Simulation summary

Ga3O7P (R3m) was studied in PET-OMat-S (machine-learned potential), where its direction-averaged lattice contribution to the thermal conductivity at room temperature equals 6.161 W m-1 K-1, its lattice contribution to the thermal conductivity normal to the c axis at room temperature equals 6.186 W m-1 K-1, its lattice thermal conductivity κ_L along c at room temperature equals 6.112 W m-1 K-1 and its lattice thermal conductivity (κ_xx + κ_yy + κ_zz)/3 at room temperature with one isotope per element equals 6.186 W m-1 K-1.
Within PBEsol, cubic zinc sulphide (remark: doubtful) is found to have a direction-averaged lattice contribution to the thermal conductivity at room temperature of 41.21 W m-1 K-1. As measured, it has a thermal conductivity of 27 W/(m K) (m-ZnS grade).
Within PBEsol, CdF6Pd (R-3) (remark: doubtful: two programs disagree under PBEsol) is found to have a direction-averaged lattice contribution to the thermal conductivity at room temperature of 3.147 W m-1 K-1, a lattice contribution to the thermal conductivity normal to the c axis at room temperature of 2.710 W m-1 K-1, a lattice thermal conductivity κ_L along c at room temperature of 4.020 W m-1 K-1 and a lattice thermal conductivity (κ_xx + κ_yy + κ_zz)/3 at room temperature with one isotope per element of 3.154 W m-1 K-1.
Within r2SCAN, Cd2SSe (P3m1) (1:1 superlattice) is found to have a direction-averaged lattice contribution to the thermal conductivity at room temperature of 8.901 W m-1 K-1, a lattice thermal conductivity κ_L along c at room temperature of 8.576 W m-1 K-1 and a lattice thermal conductivity (κ_xx + κ_yy + κ_zz)/3 at room temperature with one isotope per element of 9.202 W m-1 K-1.
Within r2SCAN, LiHfRhGe (F-43m) is found to have a direction-averaged lattice contribution to the thermal conductivity at room temperature of 14.22 W m-1 K-1 and a lattice thermal conductivity (κ_xx + κ_yy + κ_zz)/3 at room temperature with one isotope per element of 15.42 W m-1 K-1.
Within PET-MAD-S 1.6 (machine-learned potential), Al2GaInP4 (I-4) is found to have a direction-averaged lattice contribution to the thermal conductivity at room temperature of 26.25 W m-1 K-1, a lattice contribution to the thermal conductivity normal to the c axis at room temperature of 27.61 W m-1 K-1, a lattice thermal conductivity κ_L along c at room temperature of 23.54 W m-1 K-1 and a lattice thermal conductivity (κ_xx + κ_yy + κ_zz)/3 at room temperature with one isotope per element of 26.52 W m-1 K-1.
Within PET-OMAD-S (machine-learned potential), Be3MgO4 (P63mc) is found to have a direction-averaged lattice contribution to the thermal conductivity at room temperature of 21.60 W m-1 K-1, a lattice contribution to the thermal conductivity normal to the c axis at room temperature of 16.08 W m-1 K-1, a lattice thermal conductivity κ_L along c at room temperature of 32.64 W m-1 K-1 and a lattice thermal conductivity (κ_xx + κ_yy + κ_zz)/3 at room temperature with one isotope per element of 21.93 W m-1 K-1.
YNbO4 (I41/amd) was studied in r2SCAN, where its direction-averaged lattice contribution to the thermal conductivity at room temperature equals 3.571 W m-1 K-1, its lattice contribution to the thermal conductivity normal to the c axis at room temperature equals 3.461 W m-1 K-1, its lattice thermal conductivity κ_L along c at room temperature equals 3.792 W m-1 K-1 and its lattice thermal conductivity (κ_xx + κ_yy + κ_zz)/3 at room temperature with one isotope per element equals 3.573 W m-1 K-1.
8H-silicon carbide (under 7.5 GPa) was studied in PET-OMat-S (machine-learned potential), where its direction-averaged lattice contribution to the thermal conductivity at room temperature equals 391.9 W m-1 K-1, its lattice contribution to the thermal conductivity normal to the c axis at room temperature equals 446.7 W m-1 K-1, its lattice thermal conductivity κ_L along c at room temperature equals 282.5 W m-1 K-1 and its lattice thermal conductivity (κ_xx + κ_yy + κ_zz)/3 at room temperature with one isotope per element equals 446.1 W m-1 K-1. When SiC (4H, P63mc) at ambient pressure is measured, the thermal conductivity is 345 W/(m K) (single crystal, along c, 300 K, semi-insulating). When SiC (6H, P63mc) at ambient pressure is measured, the thermal conductivity is 490 W/(m K) (single crystal, in the basal plane, 300 K, high purity). When SiC (phase not stated) at ambient pressure is measured, the thermal conductivity is 4.9 W/(cm K) (substrate).
B7GaN8 (P3m1) was studied in r2SCAN, where its direction-averaged lattice contribution to the thermal conductivity at room temperature equals 116.1 W m-1 K-1, its lattice contribution to the thermal conductivity normal to the c axis at room temperature equals 111.6 W m-1 K-1, its lattice thermal conductivity κ_L along c at room temperature equals 125.1 W m-1 K-1 and its lattice thermal conductivity (κ_xx + κ_yy + κ_zz)/3 at room temperature with one isotope per element equals 134.2 W m-1 K-1.
Within PET-OMat-S (machine-learned potential), Cd3S2Te (I-4m2) is found to have a direction-averaged lattice contribution to the thermal conductivity at room temperature of 4.395 W m-1 K-1, a lattice contribution to the thermal conductivity normal to the c axis at room temperature of 4.984 W m-1 K-1 and a lattice thermal conductivity (κ_xx + κ_yy + κ_zz)/3 at room temperature with one isotope per element of 4.480 W m-1 K-1.
Within PET-OMAD-S (machine-learned potential), C2GeSi (R3m) (+0.5% [0001] uniaxial strain) is found to have a direction-averaged lattice contribution to the thermal conductivity at room temperature of 176.0 W m-1 K-1, a lattice contribution to the thermal conductivity normal to the c axis at room temperature of 203.1 W m-1 K-1, a lattice thermal conductivity κ_L along c at room temperature of 121.8 W m-1 K-1 and a lattice thermal conductivity (κ_xx + κ_yy + κ_zz)/3 at room temperature with one isotope per element of 233.2 W m-1 K-1.
chalcopyrite BeSiN2 (I-42d) was studied in PET-OMat-S+D3(BJ) (machine-learned potential), where its direction-averaged lattice contribution to the thermal conductivity at room temperature equals 183.5 W m-1 K-1, its lattice contribution to the thermal conductivity normal to the c axis at room temperature equals 175.9 W m-1 K-1, its lattice thermal conductivity κ_L along c at room temperature equals 198.8 W m-1 K-1 and its lattice thermal conductivity (κ_xx + κ_yy + κ_zz)/3 at room temperature with one isotope per element equals 192.4 W m-1 K-1.
Within PET-OMat-S+D3(BJ) (machine-learned potential), WZ aluminum arsenide is found to have a direction-averaged lattice contribution to the thermal conductivity at room temperature of 64.22 W m-1 K-1, a lattice contribution to the thermal conductivity normal to the c axis at room temperature of 63.58 W m-1 K-1, a lattice thermal conductivity κ_L along c at room temperature of 65.52 W m-1 K-1 and a lattice thermal conductivity (κ_xx + κ_yy + κ_zz)/3 at room temperature with one isotope per element of 64.22 W m-1 K-1. When AlAs (F-43m) is measured, the thermal conductivity is 84 W/(m K) (bulk, approximate value). When AlAs (sphalerite, F-43m) is measured, the thermal conductivity is 84 W/(m K) (300 K).
orthorhombic iron diselenide was studied in PET-OMAD-S (machine-learned potential), where its direction-averaged lattice contribution to the thermal conductivity at room temperature equals 26.17 W m-1 K-1 and its lattice thermal conductivity (κ_xx + κ_yy + κ_zz)/3 at room temperature with one isotope per element equals 30.41 W m-1 K-1. Experiment gives it a thermal conductivity of 7.96 W/(m K) (polycrystal, 99.7% dense, 300 K, less the electrons' part, laser flash).
cubic indium phosphide (F-43m) (+2.4% [110] uniaxial strain) was studied in PET-MAD-S 1.6 (machine-learned potential), where its direction-averaged lattice contribution to the thermal conductivity at room temperature equals 68.67 W m-1 K-1 and its lattice thermal conductivity (κ_xx + κ_yy + κ_zz)/3 at room temperature with one isotope per element equals 69.27 W m-1 K-1. In the lab, unstrained InP (F-43m) shows a thermal conductivity of 68 W/(m K) (300 K, handbook value).
Within r2SCAN, CdHgS2 (P3m1) (1:1 superlattice) is found to have a direction-averaged lattice contribution to the thermal conductivity at room temperature of 2.124 W m-1 K-1, a lattice contribution to the thermal conductivity normal to the c axis at room temperature of 2.400 W m-1 K-1 and a lattice thermal conductivity (κ_xx + κ_yy + κ_zz)/3 at room temperature with one isotope per element of 2.150 W m-1 K-1.
Within PET-OMAD-S (machine-learned potential), MgCdSSe (Pmm2) (at 1.5 GPa) is found to have a direction-averaged lattice contribution to the thermal conductivity at room temperature of 5.836 W m-1 K-1 and a lattice thermal conductivity (κ_xx + κ_yy + κ_zz)/3 at room temperature with one isotope per element of 5.977 W m-1 K-1.
Within PET-OMat-S (machine-learned potential), Ba2O6SnTi (Fm-3m) (under 1.5 GPa) is found to have a direction-averaged lattice contribution to the thermal conductivity at room temperature of 5.961 W m-1 K-1 and a lattice thermal conductivity (κ_xx + κ_yy + κ_zz)/3 at room temperature with one isotope per element of 6.005 W m-1 K-1.
In4P3As (R3m) was studied in PET-OMat-S (machine-learned potential), where its direction-averaged lattice contribution to the thermal conductivity at room temperature equals 28.32 W m-1 K-1, its lattice contribution to the thermal conductivity normal to the c axis at room temperature equals 29.56 W m-1 K-1, its lattice thermal conductivity κ_L along c at room temperature equals 25.85 W m-1 K-1 and its lattice thermal conductivity (κ_xx + κ_yy + κ_zz)/3 at room temperature with one isotope per element equals 28.42 W m-1 K-1.
La2O8TaV (I-4m2) was studied in PBEsol, where its direction-averaged lattice contribution to the thermal conductivity at room temperature equals 4.934 W m-1 K-1, its lattice contribution to the thermal conductivity normal to the c axis at room temperature equals 4.477 W m-1 K-1, its lattice thermal conductivity κ_L along c at room temperature equals 5.848 W m-1 K-1 and its lattice thermal conductivity (κ_xx + κ_yy + κ_zz)/3 at room temperature with one isotope per element equals 4.936 W m-1 K-1.
Within r2SCAN, Ba2LuO6V (Fm-3m) is found to have a direction-averaged lattice contribution to the thermal conductivity at room temperature of 5.637 W m-1 K-1 and a lattice thermal conductivity (κ_xx + κ_yy + κ_zz)/3 at room temperature with one isotope per element of 5.648 W m-1 K-1.
Within PET-OMat-S (machine-learned potential), AsGa8P7 (P3m1) is found to have a direction-averaged lattice contribution to the thermal conductivity at room temperature of 42.69 W m-1 K-1, a lattice contribution to the thermal conductivity normal to the c axis at room temperature of 49.38 W m-1 K-1, a lattice thermal conductivity κ_L along c at room temperature of 29.32 W m-1 K-1 and a lattice thermal conductivity (κ_xx + κ_yy + κ_zz)/3 at room temperature with one isotope per element of 44.59 W m-1 K-1.
Within PET-OMAD-S (machine-learned potential), GaIn2P3 (I-4m2) ((001) biaxial strain, ε = -2.25%) is found to have a direction-averaged lattice contribution to the thermal conductivity at room temperature of 33.73 W m-1 K-1, a lattice contribution to the thermal conductivity normal to the c axis at room temperature of 36.82 W m-1 K-1 and a lattice thermal conductivity (κ_xx + κ_yy + κ_zz)/3 at room temperature with one isotope per element of 34.35 W m-1 K-1.
MgCdZnO3 (P3m1) (-1% biaxial strain in the (0001) plane) was studied in PET-MAD-S 1.6 (machine-learned potential), where its direction-averaged lattice contribution to the thermal conductivity at room temperature equals 18.40 W m-1 K-1, its lattice contribution to the thermal conductivity normal to the c axis at room temperature equals 22.98 W m-1 K-1, its lattice thermal conductivity κ_L along c at room temperature equals 9.222 W m-1 K-1 and its lattice thermal conductivity (κ_xx + κ_yy + κ_zz)/3 at room temperature with one isotope per element equals 19.71 W m-1 K-1.
Within PET-MAD-S 1.6 (machine-learned potential), Mg2CdO3 (P-3m1) (-0.8% biaxial strain in the (10-10) plane) is found to have a direction-averaged lattice contribution to the thermal conductivity at room temperature of 9.926 W m-1 K-1, a lattice contribution to the thermal conductivity normal to the c axis at room temperature of 11.02 W m-1 K-1, a lattice thermal conductivity κ_L along c at room temperature of 7.745 W m-1 K-1 and a lattice thermal conductivity (κ_xx + κ_yy + κ_zz)/3 at room temperature with one isotope per element of 10.24 W m-1 K-1.
Within PBEsol, rock-salt magnesium telluride ((111) biaxial strain, ε = +1.5%) is found to have a direction-averaged lattice contribution to the thermal conductivity at room temperature of 4.117 W m-1 K-1, a lattice contribution to the thermal conductivity normal to the c axis at room temperature of 3.926 W m-1 K-1, a lattice thermal conductivity κ_L along c at room temperature of 4.499 W m-1 K-1 and a lattice thermal conductivity (κ_xx + κ_yy + κ_zz)/3 at room temperature with one isotope per element of 4.184 W m-1 K-1.
Within r2SCAN, Na2CdS2 (P3m1) is found to have a direction-averaged lattice contribution to the thermal conductivity at room temperature of 1.601 W m-1 K-1, a lattice contribution to the thermal conductivity normal to the c axis at room temperature of 1.847 W m-1 K-1, a lattice thermal conductivity κ_L along c at room temperature of 1.109 W m-1 K-1 and a lattice thermal conductivity (κ_xx + κ_yy + κ_zz)/3 at room temperature with one isotope per element of 1.609 W m-1 K-1.
Within PET-MAD-S 1.6 (machine-learned potential), GeSi2 (I41/amd) (at 1.5 GPa) is found to have a direction-averaged lattice contribution to the thermal conductivity at room temperature of 68.08 W m-1 K-1, a lattice contribution to the thermal conductivity normal to the c axis at room temperature of 78.47 W m-1 K-1, a lattice thermal conductivity κ_L along c at room temperature of 47.29 W m-1 K-1 and a lattice thermal conductivity (κ_xx + κ_yy + κ_zz)/3 at room temperature with one isotope per element of 79.25 W m-1 K-1.
O8ScV2Y (I-4m2) was studied in PET-OMAD-S (machine-learned potential), where its direction-averaged lattice contribution to the thermal conductivity at room temperature equals 2.909 W m-1 K-1, its lattice contribution to the thermal conductivity normal to the c axis at room temperature equals 2.549 W m-1 K-1, its lattice thermal conductivity κ_L along c at room temperature equals 3.628 W m-1 K-1 and its lattice thermal conductivity (κ_xx + κ_yy + κ_zz)/3 at room temperature with one isotope per element equals 2.912 W m-1 K-1.
Ga2PAs (P3m1) was studied in PET-OMAD-S (machine-learned potential), where its direction-averaged lattice contribution to the thermal conductivity at room temperature equals 31.37 W m-1 K-1, its lattice contribution to the thermal conductivity normal to the c axis at room temperature equals 33.41 W m-1 K-1, its lattice thermal conductivity κ_L along c at room temperature equals 27.28 W m-1 K-1 and its lattice thermal conductivity (κ_xx + κ_yy + κ_zz)/3 at room temperature with one isotope per element equals 32.06 W m-1 K-1. In the lab, GaP0.5As0.5 (alloy, F-43m) shows a thermal conductivity of 0.14 W/(cm K) (polycrystal, 273 K, Te-, Se- or Si-doped, n = 2-4e18 cm-3).
Within PET-OMAD-S (machine-learned potential), MgCd2S3 (P-3m1) (-0.5% biaxial strain in the (0001) plane) is found to have a direction-averaged lattice contribution to the thermal conductivity at room temperature of 1.963 W m-1 K-1, a lattice contribution to the thermal conductivity normal to the c axis at room temperature of 2.029 W m-1 K-1, a lattice thermal conductivity κ_L along c at room temperature of 1.831 W m-1 K-1 and a lattice thermal conductivity (κ_xx + κ_yy + κ_zz)/3 at room temperature with one isotope per element of 1.971 W m-1 K-1.